Ga3Sc4BN8 (Pm, #6) was studied in DFT-PBE, where its shortest distance from Ga to its first shell of neighbours equals 1.920 Å and its longest distance from Ga to its first shell of neighbours equals 2.130 Å. GaSc4Y3N8 (Pmmm, #47) (uniaxial strain ∥ [100]: +2%) was studied in DFT-r2SCAN, where its calculated band gap equals 0.54 eV. Within GFN1-xTB (tight binding), Mo2Si5C7 (R3m, #160) (+3% biaxial strain parallel to (0001), zero out-of-plane strain) is found to have a density of states within about 0.4 eV of the Fermi level of 0.295 states/eV per atom. GaSc3O6 (R-3) (at 6 GPa) was studied in DFT-PBE, where its volume equals 11.5 Å³/atom. HfS2 (P63/mmc) was studied in r2SCAN+SOC, where its calculated smallest direct gap equals 1.165 eV. Zr2HfO6 (I4/mmm, #139) (at 1.5 GPa) was studied in PET-OMAD-S (machine-learned potential), where its volume equals 10.7 Å³/atom. Within DFT-PBE, chalcopyrite-type LiPN2 ((001)-plane biaxial strain: -1%) is found to have an electron effective mass of 0.45 m_e. Within DFT-PBEsol, Rb2SnCl6 (Fm-3m) (at 1 GPa) (remark: doubtful) is found to have a hole mass (harmonic mean over directions) of 1.281 m_e. Within EAM (force field), TaW2 (I4/mmm) is found to have a volume of 16.4 Å³/atom. Within PBE+U, CoMgCs2F6 (P4/mmm, #123) is found to have a lattice constant a of 4.223 Å and a lattice constant c of 8.686 Å. In2Al3N5 (R3m) was studied in DFT (LDA), where its calculated smallest direct gap equals 1.064 eV. Within DFT-PBE, Ga2B2N3As (Pmm2, #25) (at 8 GPa) is found to have a hole mass (harmonic mean over directions) of 1.089 m_e. A sheet of GeInSbTe4 was studied in HSE06@PBE, where its calculated smallest direct gap equals 1.093 eV. Within MACE-MPA-0 (machine-learned potential), PbWO4 (Pnna, #52) is found to have a volume of 15.0 Å³/atom. Experimentally, PbWO4 (I41/a) has a volume of 14.91 Å³/atom (diffraction). Within PET-OMAD-S (machine-learned potential), wurtzite GaSb (P63mc) (-3% biaxial strain in the (10-10) plane) is found to have an energy relative to the unstrained cell of 15.85 meV/atom and a mean in-plane stress, positive in tension of -3.062 GPa. Zr4CN3 (Cmmm, #65) (uniaxial strain ∥ [001]: +2%) was studied in DFT-PBE, where its lattice constant a equals 6.503 Å, its lattice constant b equals 9.220 Å, its lattice constant c equals 3.337 Å, its density equals 6.954 g/cm³, its mean distance to the nearest neighbour equals 2.301 Å and its shortest distance from Zr to its first shell of neighbours equals 2.290 Å. LaCo4C (P6/mmm) was studied in DFT-PBE, where its lattice constant a equals 5.111 Å and its lattice constant c equals 6.710 Å. Within PBE+U, Bi8Pd4Gd3 (Pbam, #55) is found to have a magnetic moment of 0.47 μB/atom. cubic cesium tin bromide (uniaxial strain ∥ [110]: +2%) was studied in PBE+D3(BJ), where its electron effective mass equals 0.11 m_e. Ga2Zr3 (P4/mbm, #127) (+4.5% [100]/[001] shear strain) was studied in DFT-PBEsol, where its density of states within about 0.2 eV of the Fermi level equals 1.073 states/eV per atom, its energy relative to the unstrained cell equals 10.90 meV/atom and its shear stress equals 3.982 GPa. Ti2BiKO6 (I-42m, #121) was studied in HSEsol, where its calculated band gap equals 3.49 eV. Experimentally, K0.5Bi0.5TiO3 (alloy, P4mm) has an optical gap of 3.01 eV (ceramic, direct, UV-visible). tin carbide (SnC) (P6_3mc, #186) (uniaxial strain ∥ [1-100]: -1.5%) was studied in PET-OMat-S (machine-learned potential), where its energy relative to the unstrained cell equals 2.625 meV/atom and its uniaxial stress, positive in tension equals -3.437 GPa. Within DFT-PBEsol, MnNiZn2Te4 (Pmm2) (-2% biaxial strain in the (001) plane) (remark: doubtful) is found to have a largest spin moment on one atom of 3.884 μB. Within PET-OMat-S (machine-learned potential), ScGeSbTe4 (P2, #3) is found to have a formation energy of -0.38 eV/atom. Within WC, mercury sulfide (HgS) (P6_3mc, #186) ((0001)-plane biaxial strain: +1.5%) (remark: without LO-TO splitting) is found to have a highest zone-center phonon of 287 cm-1. In the lab, unstrained HgS (cinnabar, P3121) shows a highest zone-centre phonon of 347.6 cm⁻¹ (powder, Raman spectroscopy). NiPdPtSi (Pmc2_1, #26) was studied in PET-OMat-S (machine-learned potential), where its volume equals 14.0 Å³/atom. Ni3NdC (Pm-3m, #221) (at 3 GPa) was studied in DFT-PBEsol, where its lattice constant a equals 3.942 Å, its density equals 9.006 g/cm³, its mean distance to the nearest neighbour equals 2.135 Å, its shortest distance from Nd to its first shell of neighbours equals 2.788 Å, its longest distance from Nd to its first shell of neighbours equals 2.788 Å and its change in volume equals -1.697 %. In4Se3S (Pm-3m) was studied in PET-OMat-S (machine-learned potential) (remark: without LO-TO splitting), where its highest zone-center phonon equals 133 cm-1. Within MACE-MPA-0+D3(BJ) (machine-learned potential), SnSiO4 (C222_1, #20) is found to have a bulk modulus of 9 GPa. rocksalt strontium oxide (at 2 GPa) was studied in DFT-PBE, where its volume equals 17.1 Å³/atom. In experiments on SrO (Fm-3m) at ambient pressure, the volume is 17.18 Å³/atom (diffraction). antifluorite magnesium plumbide (at 4 GPa) was studied in DFT-HSE06, where its calculated smallest direct gap equals 1.174 eV. BaCdAsF (P4/nmm) (+3% uniaxial strain along [001], other dimensions held) was studied in rev-vdW-DF2, where its electron effective mass equals 0.18 m_e.